First-principles data

SevenNet-l3i5 (machine-learned potential) predicts that rhombohedral AlIn2GaO6 in R3 has a formation energy per atom of -1.93 eV atom⁻¹.

DFT (PBE) gives a (11-20)-oriented rhombohedral LiDyS2 surface in R-3m (3.9 Å film) a conduction band minimum below the vacuum level of 4.85 eV.

r2SCAN meta-GGA predicts that V_Ta^× (next to 5 C and 1 Si) in orthorhombic Ta3NbC3Si in Immm (32-atom cell) has a mean radial shift ⟨Δr⟩ of the defect's first neighbours (negative if inward) of -0.440 angstrom and a maximum displacement of a host atom from its unrelaxed position of 2.308 angstrom.

DFT (PBEsol) gives a (111) film of Au (about 12 Å thick, with Ag for the outermost Au) a mean distance to the closest neighbouring atom of 2.868 angstrom and a nearest-neighbour distance from a substitution site to the rest of the slab of 2.864 angstrom.

revPBE gives a (1 1 0)-oriented 3C-GaP surface (7.8 Å film) a VBM depth below vacuum of 5.34 eV. In the lab, the (110) surface of GaP (F-43m) shows an ionisation energy of 6.01 eV ((110) face).

DFT (PBE) predicts that trigonal SrBiSbO6 in P312 has a hole effective mass (harmonic mean over directions) of 3.818 m0.

HSEsol predicts that a sheet of MnFeP2Te6 has a calculated energy band gap of 0.00 eV.

r2SCAN+rVV10 predicts that rhombohedral GeSb2SeTe3 in R3m (remark: doubtful: it includes the strain energy of another functional's geometry) has a formation energy per atom of -0.11 eV atom⁻¹.

DFT (PBEsol) predicts that a (10-10) film of PdAuSn2 (about 15 Å thick, with In for the outermost Sn) (remark: doubtful) has a N(E) within ~0.2 eV of EF of 0.372 states/eV per atom.

HSE06@PBE predicts that P_S in a sheet of MoSSe (12.5% P) (remark: doubtful) has a conduction band minimum below the vacuum level of 5.32 eV.

DFT (PBE) predicts that Hg_Ga in rhombohedral GaAlO3 in R-3 (1 in 8) has a calculated max. energy gap near EF of 2.840 eV and a calculated energy separation between the highest filled and lowest empty states of 0.000 eV. Measurements on GaAlO3 (alloy, R-3c) find a band gap of 6.45 eV (film, XPS energy-loss onset).

r2SCAN meta-GGA predicts that a (11-20)-oriented rhombohedral MgZnSe2 surface in R3m (12.4 Å film) has a VBM depth below vacuum of 6.19 eV.